Simulation summary

| compound | space group | system | functional | result | measured |
|---|---|---|---|---|---|
| alpha-silver antimony sulfide | C2/c | - | r²SCAN | electron effective mass m* 0.60 m_e | - |
| TaPt3 | I4/mmm | - | MACE-MPA-0 (machine-learned potential) | mean atomic volume 16 Å³ per atom | TaPt3 (Pmmn): volume = 15.39 Å³/atom (diffraction) |
| HfZrSi2O8 | P-42m | - | HSE06+BSE | R at 589 nm 13.07 %; index of refraction at 589 nm 2.132 | - |
| CdScPS | R3m | - | GGA-PBEsol | hole conductivity effective mass (directional harmonic mean) 1.688 m_e; GH 11.73 GPa; Young's modulus (Voigt–Reuss–Hill average) 33.14 GPa; elastic stiffness constant C11 80.07 GPa; elastic stiffness constant C12 52.65 GPa | - |
| Co2Au2In3Sn | Pmm2 | - | SOGGA | N(E) within ~0.2 eV of EF 0.750 states/eV per atom; spin polarization near EF -37.35 %; maximum local spin moment 0.952 μB | - |
| BaSiCl6 | Fm-3m | - | PET-MAD-S 1.6 (machine-learned potential) | mean atomic volume 36 Å³ per atom | - |
| cubic zinc peroxide | - | +1.5% [111] uniaxial strain | r²SCAN | calculated direct gap Eg,dir 2.915 eV | - |
| In2B3N3P2 | R3m | - | r2SCAN+rVV10 | N(E) within ~0.2 eV of EF 0.154 states/eV per atom | - |